Computed values

Formula; Space group; Method; Remark; Result; experimental value
PbCdO₃; R3̄, rhombohedral; hybrid DFT (HSE06); -; computed minimum direct energy gap 1.17 eV; -
BaSr4PbBi2; I-4m2; hybrid DFT (HSE06); -; computed minimum direct energy gap 1.02 eV; -
B3 beryllium telluride; -; hybrid DFT (HSE06); -; computed minimum direct energy gap 4.49 eV; smallest direct gap = 4.1 eV (298 K)
BaBeSi₂Te₆; P1, triclinic; hybrid DFT (HSE06); -; computed minimum direct energy gap 1.73 eV; -
TlRhSnBr6; P3; hybrid DFT (HSE06); -; computed minimum direct energy gap 2.53 eV; -
CaMg₂GaN₃; P6₃/mmc, hexagonal; hybrid DFT (HSE06); -; computed minimum direct energy gap 1.14 eV; -
BaAg₂SnSe₄; I222, orthorhombic; hybrid DFT (HSE06); -; computed minimum direct energy gap 1.13 eV; -
T2-phase sodium niobate; -; hybrid DFT (HSE06); -; computed minimum direct energy gap 3.34 eV; NaNbO3 (Pbcm): smallest direct gap = 4.45 eV (295 K, spectroscopic ellipsometry)
copper(I) iodide (CuI); Fm3̄m, cubic; hybrid DFT (HSE06); -; computed minimum direct energy gap 3.14 eV; CuI (γ, F-43m): band gap = 3.1 eV (direct)
CoMnS₂; I4̄2d, tetragonal; hybrid DFT (HSE06); -; computed minimum direct energy gap 2.67 eV; -
KTlTe₂; I4/mcm, tetragonal; HSEsol; -; "computed minimum direct energy gap 1.08 eV; density 6.10 g/cc; signed distance to the hull of all other phases (positive above) -7 meV atom⁻¹"; -
BaAu2O2; I41/amd; hybrid DFT (HSE06); -; computed minimum direct energy gap 2.63 eV; -
monoclinic europium(III) oxide; -; DFT (r2SCAN); -; computed minimum direct energy gap 0.11 eV; Eu2O3 (B-form, C2/m): optical gap = 4.9 eV (film, 298 K, UV absorption edge)
LiZnP; F-43m; HSEsol; -; "computed minimum direct energy gap 2.57 eV; density 3.75 g/cc; signed distance to the hull of all other phases (positive above) -132 meV atom⁻¹"; -
IrIBr₂; C2/m, monoclinic; hybrid DFT (HSE06); -; computed minimum direct energy gap 2.36 eV; -
GdTi₃Te₆; C2/m, monoclinic; r2SCAN+rVV10; -; computed minimum direct energy gap 0.09 eV; -
MnSnO₂(OH)₂; Fdd2, orthorhombic; r2SCAN+rVV10; -; computed minimum direct energy gap 0.75 eV; -
Ag₂ZnF₄; I4/mmm, tetragonal; hybrid DFT (HSE06); -; computed minimum direct energy gap 3.49 eV; -
RbLi2I3; P-4m2; hybrid DFT (HSE06); -; computed minimum direct energy gap 5.03 eV; -
sodium manganese dioxide (NaMnO₂); I4₁/amd, tetragonal; hybrid DFT (HSE06); -; "computed minimum direct energy gap 3.56 eV; density 4.30 g/cc"; NaMnO2 (β, Pmmn): density = 4.2 g/cm³
RbK₂Au₃As₂; R3̄m, rhombohedral; hybrid DFT (HSE06); -; computed minimum direct energy gap 1.44 eV; -
BaMg₂CdTe₄; I4̄2m, tetragonal; HSEsol; -; "computed minimum direct energy gap 1.70 eV; density 5.06 g/cc; signed distance to the hull of all other phases (positive above) 107 meV atom⁻¹"; -
Cs₃Cu₃Sb₂; R3̄m, rhombohedral; hybrid DFT (HSE06); -; "computed minimum direct energy gap 1.94 eV; density 4.81 g/cc; signed distance to the hull of all other phases (positive above) 5 meV atom⁻¹"; -
CsErCdTe₃; Cmcm, orthorhombic; hybrid DFT (HSE06); 4f levels left out; computed minimum direct energy gap 2.30 eV; -
RbCuMn₃S₄; Cmme, orthorhombic; DFT (r2SCAN); -; computed minimum direct energy gap 1.36 eV; -
Sillén X1 phase BaBiO₂Br; -; HSEsol; -; "computed minimum direct energy gap 4.25 eV; density 6.81 g/cc"; -
NiMn₂F₆; P1̄, triclinic; r2SCAN+U; -; computed minimum direct energy gap 3.35 eV; -
barium metatantalate (BaTa₂O₆); P6̄2c, hexagonal; DFT-PBE; -; computed minimum direct energy gap 2.69 eV; BaTa2O6 (tetragonal, P4/mbm): band gap = 3.8 eV
β-NaFeO2-type lithium thiogallate; -; hybrid DFT (HSE06); -; "computed minimum direct energy gap 4.24 eV; density 2.90 g/cc; signed distance to the hull of all other phases (positive above) -108 meV atom⁻¹"; band gap = 4.15 eV, density = 2.94 g/cm³ (calculated X-ray density)
KBH₃; R3̄m, rhombohedral; hybrid DFT (HSE06); -; computed minimum direct energy gap 5.55 eV; -
H₃SiAsO₆; P1, triclinic; r2SCAN+rVV10; -; computed minimum direct energy gap 4.98 eV; -
Rb₂SiOSe₂; C2/m, monoclinic; HSEsol; -; "computed minimum direct energy gap 3.82 eV; density 3.43 g/cc; signed distance to the hull of all other phases (positive above) 59 meV atom⁻¹"; -